TaHg<sub>2</sub>In<sub>3</sub>Se<sub>2</sub> (tantalum mercury indium selenide) [P-6m2, hexagonal] was studied in r2SCAN+rVV10, where its width of the photon-energy interval showing hyperbolic behaviour equals 0.00 eV, its CIE 1976 a,b chroma equals 7, its L* equals 88, its CIE a* equals -3, its b* equals 7 and its lowest plasma energy ħω_p over all polarisations equals 1.50 eV. LiBr<sub>3</sub>·H<sub>2</sub>O [Cm, monoclinic] was studied in r2SCAN+rVV10, where its volume per atom equals 20.7 A^3/atom. C3SeCl [P2/c] was studied in HSE06 hybrid DFT, where its calculated smallest direct gap equals 2.13 eV. Experimentally, BN (hexagonal, P63/mmc) has a band gap of 6.4 eV (approximate). Within HSE06 hybrid DFT, BN [Amm2, orthorhombic] is found to have a calculated E<sub>gap</sub> of 1.90 eV. Within isotropic Eliashberg theory in PBEsol, Ti<sub>6</sub>AuSb (titanium gold antimonide) [Pm-3, cubic] is found to have a T<sub>c</sub> (isotropic Migdal–Eliashberg) of 0.3 K. Li<sub>5</sub>CuAs<sub>2</sub> (lithium copper arsenide) [Pmmn, orthorhombic] was studied in r2SCAN+rVV10, where its heat of formation equals -0.68 eV/atom. Measurements on PbTeO3 (C2/c) find a volume of 17.79 Å³/atom (diffraction). Within r2SCAN meta-GGA, PbTeO3 [R3m] is found to have a volume per atom of 19.8 A^3/atom. Within r2SCAN meta-GGA, Zr3TiSb2 [P-4m2] is found to have a theoretical density of 7.22 g/cm³, a signed distance to the hull of all other phases (positive above) of 11 meV/atom, an E<sub>coh</sub> of 5.21 eV/atom and a D(E<sub>F</sub>) of 0.58 per eV per atom. LuBi2S4Cl [C2/m] was studied in r2SCAN, of the electrons alone, where its optical anisotropy Δn equals 0.267 and its refractive index (RI) equals 2.872. Within r2SCAN meta-GGA, LuOI [P4/nmm, tetragonal] is found to have a highest zone-centre vibrational wavenumber excluding the longitudinal-optical (LO) shift of 541 cm-1, a frequency of the most intense Raman mode in the 120–400 cm⁻¹ range of 383 cm-1, a scattering efficiency S of the strongest band at Raman shifts from 120 to 400 cm⁻¹ of 46.0 10⁻⁹ per cm and steradian, a differential Raman cross-section per unit volume summed over all non-LO lines between 120 and 400 cm⁻¹ of 49.8 10⁻⁹ per cm and steradian and a fraction of the full spectrum's integrated Raman intensity due to the strongest line from 120 to 400 cm⁻¹ of 11 %. CuZnSn<sub>3</sub>P<sub>5</sub> (copper zinc tin phosphide) [P1, triclinic] was studied in r2SCAN+rVV10, where its calculated E<sub>gap</sub> equals 0.59 eV. Within r2SCAN meta-GGA, K<sub>2</sub>BeSnSb<sub>2</sub> (potassium beryllium tin antimonide) [R3m, rhombohedral] is found to have a wavenumber of the most intense Raman band in the region above 50 cm⁻¹ of 164 cm-1, a Raman efficiency of the most intense line above 50 cm⁻¹ of 2087.1 10⁻⁹ per cm and steradian, a differential Raman cross-section per unit volume summed over all non-LO lines above 50 cm⁻¹ of 5365.0 10⁻⁹ per cm and steradian and a contribution of the strongest Raman mode to the total peak area above 50 cm⁻¹ (without longitudinal optical modes) of 39 %. Within r2SCAN+rVV10, Cs<sub>3</sub>VSe<sub>4</sub> (cesium vanadium selenide) [I-43m, cubic] is found to have a volume per atom of 38.3 A^3/atom. Within r2SCAN meta-GGA, AlCrO<sub>3</sub> (aluminum chromium oxide) [R3c, rhombohedral] is found to have a theoretical density of 4.63 g/cm³, a signed distance to the hull of all other phases (positive above) of 24 meV/atom and an E<sub>coh</sub> of 5.97 eV/atom. Within r2SCAN meta-GGA, AgAlWO5 [Cc] is found to have a magnetic moment of 0.00 μB/atom. Within r2SCAN meta-GGA, LaAsS [Pnma, orthorhombic] is found to have a theoretical density of 5.67 g/cm³, an E<sub>coh</sub> of 5.15 eV/atom and a D(E<sub>F</sub>) of 0.002 per eV per atom. the Pt-Zn-Ga compound PtZnGa [F-43m, cubic] was studied in r2SCAN meta-GGA, where its average C<sub>abs</sub>/V of a small sphere in water (λ = 700–1350 nm) equals 2.2 μm² per μm³ and its average C<sub>abs</sub>/V of a small sphere in water (λ = 400–700 nm) equals 27.8 μm² per μm³. Ba3BiN [R3m] was studied in r2SCAN+rVV10, where its volumetric elastic modulus equals 36 GPa, its shear modulus equals 13 GPa and its tensile modulus equals 36 GPa. the Mg-In-Sn compound MgIn<sub>2</sub>Sn<sub>2</sub> [C2/m, monoclinic] was studied in r2SCAN meta-GGA, where its volume per atom equals 25.4 A^3/atom. Tl2InCrI6 [R-3] was studied in r2SCAN meta-GGA, where its heat of formation equals -0.63 eV/atom. BaPtSb (barium platinum antimonide) [P6<sub>3</sub>/mmc, hexagonal] was studied in DFT (PBEsol), where its logarithmically averaged phonon energy ħω_log equals 7.4 meV, its London penetration depth λ<sub>L</sub> in the clean limit equals 63 nm, its intrinsic coherence length ξ<sub>0</sub> equals 85 nm, its superconducting gap variation over the Fermi surface equals 53 % and its product λ⟨ω²⟩ of EPC constant and mean square phonon frequency equals 71 meV². CsGeI<sub>3</sub> [Amm2, orthorhombic] was studied in G₀W₀@r2SCAN (with r2SCAN's spin-orbit coupling added), where its calculated lowest direct energy gap at the G0W0 level including spin–orbit interaction equals 1.29 eV and its smallest vertical gap minus band gap by single-shot GW including spin-orbit effects equals 0.00 eV. the Os-Ir-Al compound OsIr<sub>3</sub>Al<sub>4</sub> [Im-3m, cubic] was studied in r2SCAN meta-GGA, where its theoretical density equals 13.57 g/cm³, its signed distance to the hull of all other phases (positive above) equals -12 meV/atom, its E<sub>coh</sub> equals 6.43 eV/atom and its D(E<sub>F</sub>) equals 0.14 per eV per atom. Within r2SCAN meta-GGA, LiLaSb2 [P4/nmm] (element: Sb) is found to have an avg. screening shift (Sb 3d5/2) of 0.23 eV. Within r2SCAN+rVV10, RbAuP (rubidium gold phosphide) [P4<sub>1</sub>2<sub>1</sub>2, tetragonal] is found to have a magnetic moment of 0.00 μB/atom. ThCoIn5 [P4/mmm] was studied in r2SCAN meta-GGA, where its theoretical density equals 8.82 g/cm³, its signed distance to the hull of all other phases (positive above) equals 12 meV/atom, its E<sub>coh</sub> equals 3.49 eV/atom and its D(E<sub>F</sub>) equals 0.57 per eV per atom. NaCl-type ScBi was studied in phonons alone in r2SCAN, at 300 K, where its electron λ<sub>mfp</sub> (300 K, r2SCAN) equals 28.9 nm. Within r2SCAN meta-GGA, the Hf-Ni-Sn compound HfNi<sub>4</sub>Sn [F-43m, cubic] is found to have a volume per atom of 13.3 A^3/atom. Within r2SCAN meta-GGA, Rh3Bi2S2 [C2/m] is found to have a heat of formation of -0.42 eV/atom. Within r2SCAN meta-GGA, the Rh-Be compound Rh<sub>4</sub>Be<sub>7</sub> [P-6m2, hexagonal] is found to have a theoretical density of 7.02 g/cm³, an E<sub>coh</sub> of 4.88 eV/atom and a D(E<sub>F</sub>) of 0.179 per eV per atom. Within r2SCAN meta-GGA, Ba<sub>3</sub>ZrTi<sub>2</sub>O<sub>9</sub> (barium zirconium titanium oxide) [Cm, monoclinic] is found to have a calculated E<sub>gap</sub> of 2.70 eV. Hf(CN<sub>2</sub>)<sub>2</sub> [Pbcn, orthorhombic] was studied in r2SCAN, of the electrons alone, at long wavelengths, where its refractive index (RI) equals 2.026 and its optical anisotropy Δn equals 0.589.